Simulation summary

compound	symmetry	system	experiment	theory	remark	result
scandium tantalum niobium oxide Sc2TaNbO8	#3	-	-	DFT (PBEsol)	-	formation energy -3.19 eV per atom
Al2CTe	#160	(11-20) facet, 7.3 Å film	-	DFT (PBEsol)	-	ionization energy 4.74 eV
Na3Ag5Se4	P-43m	-	-	DFT-LDA	-	computed band gap 0.00 eV
K	Im-3m	-	volume 71.77 Å³/atom (66 K, diffraction)	revPBE	-	volume 67.3 Å³ per atom
indium gallium aluminum phosphide In2GaAl2P5	#8	-	-	DFT (PBEsol)	-	static dielectric constant 12.3
AlBN2	R3m	neutral B-on-Al antisite, 28-atom cell, from the pure elements	-	DFT (PBEsol)	-	formation energy -0.20 eV
scandium indium aluminum nitride ScInAl2N4	#160	-	-	r2SCAN meta-GGA	-	computed widest gap near the Fermi level 1.983 eV; computed gap between filled and empty levels 1.983 eV
manganese zinc gallium nitride Mn6ZnGaN2	#225	-	-	DFT-LDA	-	formation energy -0.44 eV per atom
Ni2PClBr2	Pmm2	sheet, 2 layers	-	PBE+D3(BJ)	-	mean distance to the nearest neighbour 2.343 Å; height between the outermost atoms 12.76 Å; mean spacing of the layers 7.495 Å
white tin (tin)	-	Pb_Sn center, 6.25% Pb	-	DFT (PBEsol)	-	density of states within about 0.4 eV of the Fermi level 0.497 states/eV per atom
HfTiO4	P-421m	neutral H interstitial, 24-atom cell, from the pure elements	-	MACE-MPA-0 (machine-learned potential)	-	formation energy -0.50 eV
vacancy-ordered double perovskite rubidium hexabromostannate	-	-	-	HSE06 hybrid DFT	-	computed smallest direct gap 2.333 eV
zinc-blende GaP	F-43m	(110) surface, 7.7 Å film	surface energy 1.9 J/m² (zinc-blende, (110) face)	SCAN	doubtful: it includes the strain energy of another functional's geometry	surface energy 0.91 J/m²
ordered Ta0.75Nb0.25C	#187	Cl_C center (next to 5 Ta), 1 in 16	-	r2SCAN meta-GGA	-	substitution energy 3.08 eV
GeSi2C2Sn	#119	(100) facet, 5.3 Å film	-	DFT (PBE)	-	density of states within about 0.2 eV of the Fermi level 0.488 states/eV per atom
iridium cobalt cadmium silicide IrCoCdSi	#99	(110) facet, 4.0 Å film	-	DFT-LDA	-	magnetic moment 0.29 μB per atom
tin zinc selenide SnZnSe2	#160	isolated sheet, 1 layer	-	PBEsol+D3	-	cleavage energy 0.55 J/m²
SnGeSi	P3m1	neutral Ge vacancy (next to 4 Si), 24-atom cell	-	optB88-vdW	-	density of states within about 0.4 eV of the Fermi level 0.210 states/eV per atom
moncheite (platinum ditelluride)	-	Te_Pt^{0} center, 27-atom cell, Te-rich	-	vdW-DF-cx	doubtful: it includes the strain energy of another functional's geometry	formation energy 0.91 eV
strontium hafnium ruthenium oxide Sr2HfRuO6	#87	V_Sr^{0} center, 30-atom cell, from the pure elements	-	MACE-MPA-0 (machine-learned potential)	-	formation energy 5.48 eV
hafnium tin selenide HfSnSe4	#12	isolated sheet, 1 layer	-	PBE+D3(BJ)	-	work function 5.80 eV
hafnium zirconium chromium nitride HfZrCrN3	#107	(110) facet, 4.5 Å film	-	PET-OMat-S (machine-learned potential)	-	surface energy 1.04 J/m²
Mg-Cu-Sn compound MgCu4Sn	#216	Zn_Cu center, 1 in 16	-	PET-OMAD-S (machine-learned potential)	-	substitution energy -0.16 eV
Fe-Ni-Zn-Al compound FeNi3ZnAl3	#99	(110) facet, 10.3 Å film	-	DFT (PBE)	-	surface energy 1.68 J/m²
YScTa2O8	P2	neutral Li interstitial, 24-atom cell	-	r2SCAN meta-GGA	-	largest shift of a host atom 0.117 Å
cobalt titanium tin oxide Co2TiSnO6	#146	-	-	DFT (PBE)	-	largest spin moment on one atom 2.634 μB
SiO2	P1	neutral O interstitial, 24-atom cell	-	DFT (PBEsol)	-	largest shift of a host atom 0.875 Å
delta′-niobium nitride	#194	-	volume 10.55 Å³/atom (diffraction)	DFT (PBEsol)	-	volume 10.4 Å³ per atom
rhombohedral Al4C3	R-3m	Ge substituting for Al (site 1 of 2), 1 in 16	undoped Al4C3 (R-3m): band gap 2.0 eV (approximate value)	HSE06 hybrid DFT	-	computed widest gap near the Fermi level 1.954 eV; computed gap between filled and empty levels 0.000 eV
boron phosphide	-	(110) slab, about 10 Å thick	-	DFT (PBE)	-	ionization energy 5.36 eV
Ag-Cu-In compound Ag3Cu2In	#187	Pd_Ag center (next to 12 Ag), 1 in 12	-	r2SCAN meta-GGA	-	substitution energy -0.34 eV
Li3Cl2I	#139	(100) facet, 3.9 Å film	-	LAK	doubtful: it includes the strain energy of another functional's geometry	surface energy 0.16 J/m²